Calculated properties

1. Sr2Ru2NiIrAs4 [C222]: LDA density of states within about 0.2 eV of the Fermi level 0.578 states/eV per atom
2. BaPtWO6 [No. 149]: DD-r2SCANH calculated smallest direct gap 3.977 eV
3. NiCu2 [No. 164], [11-20] axis strained by +2.25%, remaining dimensions unchanged: CHGNet 0.3.0 (machine-learned potential) lowest optical phonon at the zone centre (negative if imaginary) 76.12 cm⁻¹
4. Ca2RhN2 [No. 139]: SevenNet-l3i5 (machine-learned potential) volume 16.1 Å³ per atom
5. palladium(IV) oxide [No. 186], biaxially strained by +0.5% in the (0001) plane: rev-vdW-DF2 (remark: without LO-TO splitting) top optical phonon 580 cm⁻¹
6. Ta5Mo2 [R-3m]: EAM (force field) shear modulus (Hill average) 79.66 GPa, Young's modulus (Hill average) 211.8 GPa, elastic constant C11 322.0 GPa, elastic constant C12 156.7 GPa, elastic constant C13 142.1 GPa, elastic constant C33 333.2 GPa
7. nickel monoxide [No. 166]: SCAN+rVV10 volume 8.9 Å³ per atom [lab value: NiO (Fm-3m): volume = 9.08 Å³/atom (diffraction)]
8. B5PAsSb3 [No. 160]: SCAN+rVV10 hole mass (harmonic mean over directions) 0.221 m_e
9. Zr3Ti3Te4 [No. 38], uniaxial strain ε = +2% along [100]: r2SCAN+rVV10 (remark: doubtful) density of states within about 0.2 eV of the Fermi level 0.470 states/eV per atom
10. cobalt phosphoselenide [No. 198]: r2SCAN static permittivity 23.3
11. K2ZrRuO6 [No. 225]: r2SCAN resistivity at 300 K 16.0 μΩ cm
12. indium antimony telluride [No. 164]: PBEsol calculated band gap 0.00 eV